Within HSE06, chalcopyrite CuGaS₂ (space group I4̄2d) (under uniaxial strain of -3% in the [110] direction) is found to have a V/N of 18.6 Å3/atom. In experiments on unstrained CuGaS2 (I-42d), the volume is 18.72 Å³/atom (diffraction). Within LAK, ZrTiPt₂Si₂ (space group R3m) is found to have a V/N of 18.3 Å3/atom. Zn₃V₂O₈ (space group R3̄m) (biaxial ε∥ = -1%, (0001) plane) was studied in HSE06, where its V/N equals 11.0 Å3/atom. Within rVV10, Na₂HCl (space group P4/mmm) is found to have a V/N of 19.5 Å3/atom.